Calculations on SmCuP2 in I4/mmm with r2SCAN yield a heat of formation of -1.0 eV atom⁻¹. With PBE, we obtain for Zr3Si2O4 in No. 139 a mean atomic volume of 14 Å^3/atom. With PBEsol+DMFT at 600 K, we obtain for CrO in No. 131 (double counting: following, kelvin: 600) a magnetic-ion contribution to the states at the poorer edge of the DMFT gap (0 if there is no gap or a wide band sets it) of 65 %. Calculations on rock-salt AgBr with DD-RSH-CAM with spin-orbit coupling yield a calculated energy gap of 2.9 eV. As measured, it has a band gap of 2.81 eV. With r2SCAN, we obtain for trigonal LiKSO4 a crystallographic density D_x of 2.40 g/cc, an energy above the lowest-energy combination of other phases of -8 meV/atom and a cohesive energy per atom of 4.42 eV atom⁻¹. When LiKSO4 (hexagonal, P63) is measured, the density is 2.39 g/cm³. With r2SCAN, we obtain for Mn3AuN in Pm-3m a shear modulus of 91 GPa and a Young's modulus of elasticity of 229 GPa. Calculations on CoTiNb2S6 in P6322 with r2SCAN yield a current spin polarisation (positive for majority spin) of 30 %. With PBE, we obtain for BeGeN2 in No. 122 a calculated energy gap of 3.3 eV. When BeGeN2 (Pmc21) is measured, the band gap is 4.9 eV (powder, diffuse reflectance). With r²SCANh, we obtain for TlFeC2O6 in No. 148 a calculated energy gap of 2.9 eV. With PBE, we obtain for Sn2Ru3Fe in No. 164 a total magnetic moment per atom of 0.0 μ_B/atom. With r²SCAN+rVV10, we obtain for MgPb2Br2F4 in No. 99 a mean atomic volume of 23 Å^3/atom. Calculations on AgCNO in Cmcm with HSE06 yield a calculated energy gap of 3.3 eV. When it is measured, the optical gap is 4.0 eV (optical). Calculations on Ni4BeSi in Pmn21 with r2SCAN yield a heat of formation of -0.4 eV atom⁻¹. Calculations on Li6CuFe2O10 in P-1 with r²SCAN+U yield a maximum atomic magnetic moment μ_max of 1.96 μ_B, a magnetisation μ_0M of 0.27 T and an energy gain of the FM state over the most stable alternative spin configuration of 1 meV per magnetic atom. Calculations on Fe7W6 in No. 166 with PBE yield a maximum atomic magnetic moment μ_max of 1.64 μ_B, a magnetisation μ_0M of 0.15 T and an absolute value of the spin polarization at E_F of 4 %. Calculations on LaCu4Zn in P-6m2 with r2SCAN yield a total magnetic moment per atom of 0.0 μ_B/atom. Calculations on TaRbF5 in No. 15 with r²SCAN+rVV10 yield a crystallographic density D_x of 5.22 g/cc and a cohesive energy per atom of 5.20 eV atom⁻¹. With PBEsol, we obtain for AlV2Nb in No. 225 a crystallographic density D_x of 6.22 g/cc. With r²SCAN+rVV10, we obtain for Mn2Cu3O4F2 in No. 12 a mean atomic volume of 11 Å^3/atom. Calculations on InTlF2 in No. 15 with r²SCAN+rVV10 yield a mean atomic volume of 20 Å^3/atom. With r²SCAN+rVV10, we obtain for VTaO4 in No. 18 a total magnetic moment per atom of 0.0 μ_B/atom. With PBE, we obtain for EuRe4B4 in P42/n a heat of formation of -0.3 eV atom⁻¹. With r²SCAN+rVV10, we obtain for Hg3Tl2Ge2Se8 in No. 5 a heat of formation of -0.3 eV atom⁻¹. With r2SCAN, we obtain for Na2FeO3 in P-1 a heat of formation of -1.7 eV atom⁻¹. Calculations on A15 HgTi3 in No. 223 with PBE yield a total magnetic moment per atom of 0.0 μ_B/atom. Calculations on Ru2B in No. 58 with PBE yield a mean atomic volume of 12 Å^3/atom. With PBE, we obtain for NdCo4B4 in P42/n a mean atomic volume of 10 Å^3/atom. In the lab, it shows a volume of 10.61 Å³/atom (diffraction). With r²SCAN+U, we obtain for CoF3 in Imma a total magnetic moment per atom of 0.0 μ_B/atom. Calculations on FeMn2H5 in No. 107 with r2SCAN yield a total magnetic moment per atom of 0.0 μ_B/atom. With PBE, we obtain for Mn3Na2Cl8 in No. 166 a crystallographic density D_x of 2.56 g/cc, an energy above the lowest-energy combination of other phases of 4 meV/atom and a cohesive energy per atom of 3.29 eV atom⁻¹. With r²SCAN+U, we obtain for CrPdKF6 in No. 129 a calculated smallest direct gap of 2.27 eV. Calculations on MnSiO4 in No. 12 with r²SCAN+U yield a crystallographic density D_x of 3.94 g/cc and an energy above the lowest-energy combination of other phases of 129 meV/atom.